As₁₃Zr₁₂ (#164) was studied in r2SCAN, where its cell volume per atom equals 20.9 Å³ per atom.
Ta₂O₅ (tantalum pentoxide) (#74) was studied in r²SCAN+rVV10, where its cell volume per atom equals 15.2 Å³ per atom. As measured, Ta2O5 (Pmmm) has a volume of 12.73 Å³/atom (diffraction).
Bi₃CuGe₅MoO₁₈ (#1) was studied in r²SCANh, where its cell volume per atom equals 16.0 Å³ per atom.
Ga2GeTe4 (R-3m) was studied in r²SCAN+rVV10, where its cell volume per atom equals 30.9 Å³ per atom.
Within r2SCAN, K₂PdS (#63) is found to have a cell volume per atom of 24.7 Å³ per atom.
Bi₂C₂GaTi₄ (#194) was studied in r2SCAN, where its cell volume per atom equals 17.2 Å³ per atom.
Al₃As₂NaTe₂ (#115) was studied in r²SCAN+rVV10, where its cell volume per atom equals 27.8 Å³ per atom.
GeSi7 (I-42m) was studied in r2SCAN, where its cell volume per atom equals 20.4 Å³ per atom.
Within r2SCAN, B₃₆ErV₁₇ (#191) is found to have a cell volume per atom of 8.0 Å³ per atom.
As₄Ba₂O₂TaTi₃ (#65) was studied in r2SCAN, where its cell volume per atom equals 20.5 Å³ per atom.
HfO₅V (#13) was studied in r²SCAN+U, where its cell volume per atom equals 14.1 Å³ per atom.
Ba4Ta6O19 (I23) was studied in r²SCANh, where its cell volume per atom equals 15.3 Å³ per atom.